LN-type SnZnO₃ was studied in HSE06 hybrid DFT, where its density equals 6.869 g/cm³, its mean distance to the nearest neighbour equals 2.006 Å, its lattice constant a equals 5.264 Å, its lattice constant c equals 14.03 Å and its mean distance from Zn to its 3 nearest neighbours equals 1.998 Å. Experiment gives it a = 5.262, c = 14.003 Å (powder).
Within r2SCAN meta-GGA, Rb2PdH4 [P42/mnm] is found to have a density of 3.177 g/cm³, a mean distance to the nearest neighbour of 2.027 Å, a lattice constant a of 5.863 Å, a lattice constant c of 8.557 Å and a mean distance from Rb to its 8 nearest neighbours of 2.990 Å. Experiment gives Rb2PdH4 (P42/mnm) a = 5.827, c = 8.495 Å (diffraction).
LiMnCl3 [R-3] was studied in DFT (PBEsol), where its density equals 2.827 g/cm³, its mean distance to the nearest neighbour equals 2.470 Å, its lattice constant a equals 6.289 Å, its lattice constant c equals 17.31 Å and its mean distance from Li to its 6 nearest neighbours equals 2.565 Å.
Within HSE06 hybrid DFT, Ca₄GeTe₃Se₂ [No. 1] is found to have a density of 4.345 g/cm³, a mean distance to the nearest neighbour of 2.916 Å, a lattice constant a of 6.247 Å, a lattice constant b of 7.522 Å, a lattice constant c of 7.550 Å and a mean distance from Se to its 6 nearest neighbours of 3.045 Å.
Within r2SCAN meta-GGA, In₆PAs₅ [No. 8] is found to have a density of 5.407 g/cm³, a mean distance to the nearest neighbour of 2.609 Å, a lattice constant a of 7.439 Å, a lattice constant b of 12.88 Å, a lattice constant c of 7.439 Å and a β of the conventional cell of 109.5 °.
CaTi₂InGa₃ intermetallic [No. 42] was studied in r2SCAN meta-GGA, where its density equals 5.790 g/cm³, its mean distance to the nearest neighbour equals 2.787 Å, its lattice constant a equals 5.389 Å, its lattice constant b equals 10.03 Å, its lattice constant c equals 9.759 Å and its mean distance from Ga to its 11 nearest neighbours equals 2.944 Å.
Within HSE06 hybrid DFT, SrCaRuH₆ (strontium calcium ruthenium hydride) [No. 216] is found to have a density of 3.855 g/cm³, a mean distance to the nearest neighbour of 1.913 Å, a lattice constant a of 7.396 Å, a mean distance from Sr to its 12 nearest neighbours of 2.619 Å and a mean distance from Ca to its 12 nearest neighbours of 2.619 Å.
SnW₂Te₂S₂Se₂ [No. 1] was studied in rev-vdW-DF2, where its density equals 7.327 g/cm³, its mean distance to the nearest neighbour equals 2.538 Å, its lattice constant a equals 6.791 Å, its lattice constant b equals 7.678 Å, its lattice constant c equals 9.732 Å and its mean distance from S to its 3 nearest neighbours equals 2.545 Å.
Within r2SCAN meta-GGA, NaTcCl₆ (sodium technetium chloride) [No. 166] is found to have a density of 2.308 g/cm³, a mean distance to the nearest neighbour of 2.377 Å and a mean distance from Na to its 12 nearest neighbours of 3.488 Å.
Within r2SCAN meta-GGA, Ru₆W₂Si₃Ge [No. 107] is found to have a density of 11.73 g/cm³, a mean distance to the nearest neighbour of 2.536 Å, a lattice constant a of 4.079 Å, a lattice constant c of 19.23 Å, a mean distance from Si to its 8 nearest neighbours of 2.509 Å and a mean distance from Ge to its 8 nearest neighbours of 2.529 Å.
Within r2SCAN meta-GGA, Ga₂AuAgZrMg₂ [No. 10] is found to have a density of 7.323 g/cm³, a mean distance to the nearest neighbour of 2.687 Å, a lattice constant a of 7.615 Å, a lattice constant b of 4.391 Å, a lattice constant c of 8.325 Å and a β of the conventional cell of 107.9 °.
HfSn2S5Se [Cm] was studied in HSE06+D3, where its density equals 5.051 g/cm³, its mean distance to the nearest neighbour equals 2.558 Å, its lattice constant a equals 13.78 Å, its lattice constant b equals 3.660 Å, its lattice constant c equals 8.925 Å and its β of the conventional cell equals 106.8 °.